First-principles data

[MACE-MPA-0+D3(BJ) (machine-learned potential)] Ga2Al2SiO8 (Cm), +1.5% biaxial strain in the (001) plane: V/N = 10.4 A^3/atom
[PBEsol] Co3Au3Al2 (Fmmm): cell parameter a = 7.480 Å, b-axis length = 7.603 Å, c = 7.639 Å, volumetric mass density = 12.56 g/cm^3, mean distance to the closest neighbouring atom = 2.666 Å
[LDA] Ti3V2CN4 (R-3m), +1.2% uniaxial strain parallel to [11-20]: near-Fermi-level density of states (DOS, window half-width ≈ 0.2 eV) = 0.490 states/eV per atom, total energy per atom referenced to zero strain = 1.914 meV per atom, σ_uniaxial (tensile > 0) = 5.817 GPa
[PBE+D3(BJ)] purple plague (AuAl2) (Fm-3m), -0.8% uniaxial strain parallel to [001]: V/N = 18.0 A^3/atom; vs experiment: unstrained AuAl2 (Fm-3m): volume = 18.00 Å³/atom (diffraction)
[vdW-DF-cx] 2H-CuInO2 (P63/mmc), [11-20]–[0001] shear strain: +3.6%: calculated electronic band gap = 0.23 eV
[PET-OMat-S+D3(BJ) (machine-learned potential)] ZnO, -0.75% uniaxial strain parallel to [11-20]: lowest optical phonon frequency at Γ (imaginary shown as negative) = 95.73 1/cm
[r2SCAN] MnS (P63/mmc), at 2 GPa: near-Fermi-level density of states (DOS, window half-width ≈ 0.2 eV) = 0.693 states/eV per atom, ⟨v_F⟩ = 2.982 10⁵ m/s, degree of spin polarisation around E_F = -19.05 %, maximum site-projected spin moment = 2.768 μB; vs experiment: MnS (Fm-3m) at ambient pressure: ordered moment = 4.54 μB (for Mn, at 4.2 K, by neutron diffraction)
[optB88-vdW] SnPtS2Se2, sheet, +1.6% biaxial strain in its plane: ionisation energy = 5.86 eV